ordered W$_{0.75}$Mo$_{0.25}$O$_{3}$ in #8, at 5 GPa by PBEsol -> volume 13.6 Å^3/atom
LaRh$_{2}$InSn in #107 by PBEsol -> volume 21.6 Å^3/atom
Y$_{2}$NiSi$_{3}$ in #187 by PBEsol -> volume 18.0 Å^3/atom
Sc3Ga2N5 in R-3m by PBEsol -> volume 10.5 Å^3/atom
ordered Na$_{0.5}$Li$_{0.5}$NbO$_{3}$ in #146, at 2 GPa by PBEsol -> volume 11.1 Å^3/atom
PbSi3C4 in P3m1, +1.5% uniaxial strain along [11-20] by MACE-MPA-0 (machine-learned potential) -> volume 12.5 Å^3/atom
Ga$_{6}$P$_{5}$As in #156 by PET-MAD-S 1.6 (machine-learned potential) -> volume 20.6 Å^3/atom
Cs$_{2}$TaPAs in #71 by PBE -> volume 38.2 Å^3/atom
WNi$_{2}$Al in #225 by PET-OMat-S (machine-learned potential) -> volume 12.9 Å^3/atom
In2Ga3N2As3 in Imm2, -0.5% uniaxial strain along [100] by r2SCAN+D3(BJ) -> volume 19.2 Å^3/atom
TaCo$_{3}$ in #166, +1.5% uniaxial strain along [0001] by PBE -> volume 12.1 Å^3/atom; vs lab value: unstrained TaCo3 (R-3m): volume 12.21 Å³/atom (diffraction)
Ga$_{3}$PAsSb in #156, +1.5% biaxial strain in the (0001) plane by PBEsol -> volume 24.2 Å^3/atom
ordered InSb$_{0.6}$As$_{0.4}$ in #119, -2.25% biaxial strain in the (001) plane by vdW-DF2 -> volume 36.7 Å^3/atom
ordered YIn$_{0.5}$Ga$_{0.5}$S$_{3}$ in #187 by revTPSS -> volume 23.9 Å^3/atom
Hf$_{2}$FeRh$_{5}$B$_{2}$ in #127 by PBE -> volume 13.4 Å^3/atom
AgCuCl2 in P4/mmm by PW91 -> volume 19.7 Å^3/atom
AgAsSe$_{2}$ in #123 by PBE -> volume 21.4 Å^3/atom; vs lab value: AgAsSe2 (R-3m): volume 22.54 Å³/atom (diffraction)
PbSnSe$_{2}$ in #166 by r2SCAN+SOC -> volume 28.2 Å^3/atom
SrCd$_{2}$As$_{2}$ in #164 by PBE+D4 -> volume 25.7 Å^3/atom
VReSe$_{4}$ in #187, at 4.5 GPa by rev-vdW-DF2 -> volume 18.2 Å^3/atom
BaMnSb$_{2}$ in #139, at 3 GPa by WC -> volume 27.4 Å^3/atom; vs lab value: BaMnSb2 (I4/mmm) at ambient pressure: volume 31.22 Å³/atom (diffraction)
ordered YAl$_{0.5}$In$_{0.5}$N$_{2}$ in #8 by PBE -> volume 13.2 Å^3/atom
LiBiO$_{3}$ in #167 by r2SCAN -> volume 11.9 Å^3/atom
TaNbW2C4 in P2/m by PBE -> volume 10.9 Å^3/atom